## Al3Fe2Ru (110) (P4/mmm), 8.2 Å film
r2SCAN results
density of states within about 0.2 eV of the Fermi energy: 0.659 states/eV per atom
DOS spin polarization near E_F: -36.26 %
largest atomic spin magnetic moment: 2.539 μ_B

## TiFePt2 (P4/mmm)
r2SCAN+rVV10 results
remark: doubtful
density of states within about 0.4 eV of the Fermi energy: 0.438 states/eV per atom
DOS spin polarization near E_F: -59.01 %
largest atomic spin magnetic moment: 2.825 μ_B

## cubic cerium(IV) oxide (111), 6.2 Å film
TASK results
electron affinity: 3.90 eV
experiment: CeO2 (Fm-3m): electron affinity = 4 eV (from conduction band minimum versus vacuum)

## Sc3S2 (0001) (R-3c), 5.8 Å film
LDA results
remark: doubtful: it includes the strain energy of another functional's geometry
surface energy: 1.49 J/m²

## Zn2MgSrF8 (010) (Cmmm), 10.6 Å film
PBEsol results
ionization potential (IP): 7.43 eV

## HfCa2O4 (Pbam)
GW (G0W0 from r2SCAN) results
computed energy gap: 5.90 eV

## CuHfGe2 (101) (P4/nmm), 6.9 Å film
LDA results
computed energy gap: 0.00 eV
experiment: bulk CuHfGe2 (P4/nmm): band gap = 0 eV (a metal, no gap)

## MgAs2, (001)-oriented slab, about 8 Å thick, with P for the outermost As
optB88-vdW results
electron affinity: 3.59 eV

## Sn3S5Se (P31m), 2D sheet, 2 layers
HISS results
remark: doubtful
ionization potential (IP): 7.38 eV

## CuAl2Se3I (Cm), (010) surface, 9.7 Å film
rev-vdW-DF2 results
computed energy gap: 0.91 eV

## BaSr2O3 (Immm), (100) surface, 3.7 Å film
HSE06 results
ionization potential (IP): 3.83 eV

## Pt4W3Mo (Fmm2)
WC results
density of states within about 0.4 eV of the Fermi energy: 0.638 states/eV per atom

## RhK2Rb2O4 (C2/m), Fe substituting for Rh (FeRh), 1 in 4
HSE06 results
computed largest spacing between adjacent energy levels near the Fermi level: 2.399 eV
computed HOMO-LUMO gap: 2.399 eV
total spin magnetic moment of the cell: 13 μ_B
largest atomic spin magnetic moment: 3.125 μ_B

## Zr3Hf7 (Immm)
HSE06 results
density of states within about 0.2 eV of the Fermi energy: 0.860 states/eV per atom

## W5NbTa4 (Cmmm)
r2SCAN+SOC results
density of states within about 0.4 eV of the Fermi energy: 0.701 states/eV per atom

## Co2B2O5 (cobalt pyroborate) (P-1)
r2SCAN+rVV10 results
largest atomic spin magnetic moment: 2.646 μ_B